{"compound": "AgNa₂Sb", "space_group": "Cmcm", "method": "r2SCAN+rVV10", "density [g/cm³]": 4.46, "energy above competing phases [meV/atom]": -30, "cohesive energy [eV/atom]": 2.48}
{"compound": "Pt₂Rh", "space_group": "Immm", "method": "DFT-r2SCAN", "shear modulus [GPa]": 99, "Young's modulus [GPa]": 261}
{"compound": "(101̄1) Al₃ZnZr₂ surface", "space_group": "R3̄m", "method": "RPBE", "remark": "on the Zr side of (10−11), next to Zr", "barrier to splitting adsorbed CO2 in RPBE [eV]": 0.28}
{"compound": "HfCoSi", "space_group": "Pnma", "system": "(201) surface", "method": "DFT-r2SCAN", "surface energy [J/m²]": 2.40}
{"compound": "Mn₆Si₂B", "space_group": "P6̄2m", "method": "DFT-PBEsol", "volume [Å³ per atom]": 10.3}
{"compound": "Cd5OS4", "space_group": "I-4", "method": "r2SCAN+rVV10", "shear modulus [GPa]": 16, "Young's modulus [GPa]": 44}
{"compound": "CoB", "space_group": "Pnma", "lab value": "volume 7.86 Å³/atom (diffraction)", "method": "the RPA on the volume (on r2SCAN's orbitals)", "volume by the RPA [Å³ per atom]": 7.79}
{"compound": "ScBiO₃", "space_group": "R3c", "method": "DFT-HSE06", "computed band gap [eV]": 4.46}
{"compound": "pyrochlore Y₂Ge₂O₇", "space_group": "Fd3̄m", "method": "DFT-r2SCAN", "remark": "without LO-TO splitting", "highest zone-center phonon frequency [cm⁻¹]": 753}
{"compound": "Sr4Ir6O19", "space_group": "I23", "system": "(100) surface", "method": "DFT-r2SCAN", "work function [eV]": 5.06}
{"compound": "Be₈Cd₇CaO₁₆", "space_group": "I4̄", "method": "r2SCANh", "net magnetic moment [μB per atom]": 0.00}
{"compound": "RuV₁₅P₆₄", "space_group": "C2", "method": "DFT-r2SCAN", "volume [Å³ per atom]": 16.6}
{"compound": "Bi₃NaO₄Br₂", "space_group": "Amm2", "method": "DFT-HSE06", "computed least direct gap [eV]": 3.82, "computed band gap with spin-orbit coupling [eV]": 2.73}
{"compound": "(111) L12 Zn₃Mn surface", "method": "DFT-r2SCAN", "remark": "on (111), next to Mn and Zn", "energy of H2O's fragments side by side in r2SCAN [eV]": -0.45}
{"compound": "(101̄) MoNdBO₆ surface", "space_group": "P2₁/c", "method": "DFT-r2SCAN", "surface energy [J/m²]": 0.81}
{"compound": "Co₂Zr₄N", "space_group": "Fd3̄m", "method": "DFT-r2SCAN", "elongation of the equilibrium shape": 1, "flatness of the equilibrium shape": 1, "mean surface energy of the equilibrium shape [J/m²]": 2.108, "formation energy of a 5 nm particle [eV per atom]": -0.464, "sphericity of the equilibrium shape": 0.98}